According to PBE, cadmium zinc selenide (CdZn<sub>3</sub>Se<sub>4</sub>) in P-43m, #215 has a calculated smallest direct gap of 1.104 eV. In the lab, CdZn3Se4 (alloy, F-43m) shows a band gap of 2.46 eV (film, 15 K, photoluminescence).

At the HSEsol level, a free-standing 2D crystal of Ge1 S4 Sb2 shows a calculated smallest direct gap of 0.651 eV.

According to HSE06@PBE, WMoSe4 in Pmma (+2% biaxial strain in the (100) plane, other dimensions held) has a calculated smallest direct gap of 1.600 eV. Experimentally, unstrained WMoSe4 (alloy, P63/mmc) has a smallest direct gap of 1.56 eV (optical absorption at room temperature).

According to HSEsol, magnesium lead oxide (MgPb<sub>3</sub>O<sub>4</sub>) in I4mm, #107 ((001) biaxial strain, ε = +0.75%) has a calculated smallest direct gap of 3.088 eV.